DFT results

According to HSE06, orthorhombic perovskite yttrium indium oxide(001) (5.5 Å film) has a calculated bandgap energy of 3.39 eV. In experiments on bulk YInO3 (P63cm), the band gap is 3.8 eV (powder, diffuse reflectance edge). At the optB88-vdW level, the (010) surface of CuMoO4-III [P-1] (9.7 Å film) (remark: not the ground state) shows an electronic density of states near the Fermi level (within about 0.2 eV) of 0.440 states/eV per atom, a spin polarization near the Fermi level of -33.49 % and a maximum site-projected spin moment of 0.519 Bohr magnetons. At the GW (G0W0 from r²SCAN) level, a 2D sheet of indium niobium oxide InNbO3 [R-3] (1 layer) shows a calculated minimum direct band gap of 5.103 eV. At the HSE12 level, intermetallic BaPt4In6 [I-42m] shows an electronic density of states near the Fermi level (within about 0.4 eV) of 0.258 states/eV per atom. According to HSE06, the calcium scandium aluminum selenide Ca2Sc2AlSe6 [C2/m] has an electronic density of states near the Fermi level (within about 0.4 eV) of 0.256 states/eV per atom, a highest Γ-point phonon frequency of the simulation cell of 297.7 cm-1 and a mixing energy relative to Ca2Sc3Se6 and Ca2Al3Se6 in the C2/m structure of 4.311 meV atom⁻¹. At the r²SCAN level, ordered Mg0.5Zn1.5MnSe3 [P-62m] shows a ρ of 4.750 g/cm³, an average nearest-neighbor distance ⟨dNN⟩ of 2.503 angstrom, a lattice parameter along the a axis of 7.514 angstrom, a cell parameter along the c axis of 5.749 angstrom, an average distance between Mn and its 5 nearest neighbours of 2.649 angstrom and an average distance between Zn and its 5 nearest neighbours of 2.653 angstrom. According to revTPSS, orthorhombic KCNS(010) (9.9 Å film) has an ionization energy of 5.99 eV. According to r²SCAN, intermetallic TaRh2Zn(100) [I4/mmm] (8.1 Å film) has a surface energy of 2.53 J m-2. According to HISS, ordered Mg0.25Cd0.5Zn0.25Se(11-20) [P3m1] (10.5 Å film) has a calculated minimum direct band gap of 3.014 eV. At the HSE06 level, Co4Fe4PdPt3Ni4 [C2/m] shows a calculated bandgap energy of 0.00 eV. At the r²SCAN level, a Rb-for-K substitution (site 2 of 3) in ordered K1.5Na0.5CuP [Pm] (1 in 12) shows a substitutional energy of 0.22 eV. At the OFR2 level, intermetallic Co8NiAg [P3m1] shows an electronic density of states near the Fermi level (within about 0.4 eV) of 0.826 states/eV per atom, a spin polarization near the Fermi level of -62.64 % and a maximum site-projected spin moment of 1.755 Bohr magnetons. At the HSE06 level, a neutral W vacancy in tungsten molybdenum nitride WMo5N6 [R32] (48-atom cell) shows an electronic density of states near the Fermi level (within about 0.4 eV) of 0.402 states/eV per atom. According to HSE06, a (100) slab of tantalum niobium chromium nitride TaNb2CrN2 [P4/nmm] (9.2 Å film) has an electronic density of states near the Fermi level (within about 0.2 eV) of 0.438 states/eV per atom. According to r²SCAN, intermetallic Ta3Cu2Al3 [P3m1] has a formation enthalpy of -0.03 eV/atom. At the LDA level, a neutral Bi-on-Ni antisite defect in intermetallic AuNiBi2 [P-3m1] (36-atom cell, from the pure elements) (remark: doubtful: it includes the strain energy of another functional's geometry) shows an E_f of 1.12 eV. According to PBEsol, a Pt-for-Co substitution in vanadium manganese cobalt silicide V2Mn3CoSi2 [R3m] (1 in 4) has a substitutional energy of 0.46 eV. According to r²SCAN+rVV10, a H-for-F substitution (site 3 of 3) in Ge2SnF8 [C2/m] (1 in 24) has a substitutional energy of 3.32 eV. According to LDA, intermetallic TiV5Mn4 [P4/mmm] (remark: doubtful: it includes the strain energy of another functional's geometry) has a formation enthalpy of -0.23 eV/atom. At the LDA level, Mg3Zn3B2N6 [I4mm] shows an electronic density of states near the Fermi level (within about 0.4 eV) of 0.121 states/eV per atom. At the r²SCAN level, Ti3Ta2NbGeSi2 [Amm2] shows a ρ of 8.425 g/cm³, an average nearest-neighbor distance ⟨dNN⟩ of 2.585 angstrom, a lattice parameter along the a axis of 3.549 angstrom, a b lattice parameter of 11.85 angstrom, a cell parameter along the c axis of 6.817 angstrom and an average distance between Nb and its 11 nearest neighbours of 2.877 angstrom. According to PBEsol, a (110) film of VRu (about 8 Å thick, with Mn for the outermost Ru) (remark: doubtful) has a net magnetic moment μ of 0.06 μ_B/atom. According to r²SCAN, a neutral Ni vacancy (site 1 of 3) in intermetallic MoNi7 [P-6m2] (24-atom cell) has an electronic density of states near the Fermi level (within about 0.4 eV) of 1.323 states/eV per atom. At the PBEsol+DMFT level, a (110) slab of cesium manganese chloride Cs2MnCl6 [Fm-3m] (7.2 Å film) shows a maximum long-time d-shell magnetic moment in the paramagnetic phase of 3.233 Bohr magnetons and a maximum short-time (τ = 0) d-shell moment of 3.445 Bohr magnetons.